Computed values

DFT (PBEsol) run on Sc2SnSiO7 in Cm finished: calculated Eg^dir = 4.099 eV
LDA+U run on LiBTiO₄ in I4̄ finished: calculated Eg^dir = 4.394 eV
HSE06 hybrid DFT run on orthorhombic CdP₂, -1.2% (001) biaxial strain finished: calculated Eg^dir = 2.377 eV, E(ε) − E(0) = 2.287 meV per atom, mean biaxial stress (tension positive) = -1.312 GPa; vs experiment: unstrained CdP2 (P43212): band gap = 2.02 eV (single crystal, 293 K)
r2SCAN meta-GGA run on ZnMgRb₂STe₂ in Cm, keeping the K₂MgZnSTe₂ lattice finished: calculated Eg^dir = 2.762 eV
MN15 run on InGaAl2N4 in P-42m, +1.6% biaxial strain in the (110) plane finished: calculated Eg^dir = 4.559 eV
HLE16 run on Al₂GaN₃ in P3̄m1, uniaxial strain ε = -1% along [112̄0] finished: calculated Eg^dir = 4.439 eV; vs experiment: Al2GaN3 (alloy, P63mc): band gap = 4.87 eV (film, optical transmittance and reflectance)
HSE06 hybrid DFT run on Li₃SbSe₂Te₂ in Cmm2 finished: calculated Eg^dir = 1.972 eV
HSE12s run on PdLi₂H₄ in I4/mmm finished: calculated Eg^dir = 3.508 eV
DFT (PBEsol) run on C40 CrSi₂ in P6₂22, uniaxial strain ε = +1.5% along [112̄0] finished: calculated Eg^dir = 0.491 eV; vs experiment: unstrained CrSi2 (P6222): smallest direct gap = 0.67 eV (optical absorption)
HSE06 hybrid DFT run on GaGeP in P3m1, shear strain of +1.5% between the [0001] and [112̄0] directions finished: calculated Eg^dir = 1.499 eV, E(ε) − E(0) = 0.752 meV per atom, shearing stress = 0.755 GPa
vdW-DF run on ordered BaTeSe₀.₅S₀.₅ in P1, +2.4% (001) biaxial strain finished: calculated Eg^dir = 0.536 eV
rMGGAC run on GaSnAgF₆ in P312 finished: calculated Eg^dir = 3.262 eV
HISS run on CuLa₂AsS₅ in Ima2 finished: calculated Eg^dir = 2.997 eV, directionally averaged hole effective mass (harmonic mean) = 1.166 m0
HSE06 hybrid DFT run on ZrBi₂SrO₆ in R3 finished: calculated Eg^dir = 4.291 eV
HSE06 hybrid DFT run on Ga₃PAsSb in Cm finished: calculated Eg^dir = 0.420 eV, directionally averaged hole effective mass (harmonic mean) = 0.135 m0
optB86b-vdW run on ZrTi2S5Se in Cm, on the lattice of ZrSn2S5Se finished: calculated Eg^dir = 0.438 eV
HSE06+D3(BJ) run on SnPt3Se8 in C2/m finished: calculated Eg^dir = 1.104 eV
LDA (VWN) run on Sn₃Pb₃S₄Se₂ in P3m1, uniaxial strain ε = +1% along [0001] finished: calculated Eg^dir = 0.265 eV
HSE06 hybrid DFT run on SnZnBr₆ in R3̄ finished: calculated Eg^dir = 1.833 eV
HSE06 hybrid DFT run on InAl4BAs6 in P3m1 finished: calculated Eg^dir = 0.234 eV
HSE06 hybrid DFT run on B3N2As in I-4m2, -2.4% uniaxial strain along [001] finished: calculated Eg^dir = 2.036 eV
HSE06 hybrid DFT run on ordered Ta₀.₅Nb₀.₅AsO₅ in Amm2 finished: calculated Eg^dir = 4.987 eV, modulus of rigidity (Hill average) = 38.65 GPa, E_Hill = 103.9 GPa, Hill-averaged Poisson ratio = 0.344, polycrystalline P-wave velocity = 5.880 km/s, speed of sound (shear waves, polycrystal) = 2.865 km/s
r²SCAN+rVV10 run on NbLaBa₂O₆ in I4/m, uniaxial [100] strain of +1.6%, laterally clamped finished: calculated Eg^dir = 3.664 eV
GLLB-SC run on rock-salt MgSe in Fm-3m, +2.4% uniaxial strain along [001] finished: calculated Eg^dir = 4.407 eV; vs experiment: unstrained MgSe (zinc blende, F-43m): band gap = 4.05 eV (300 K)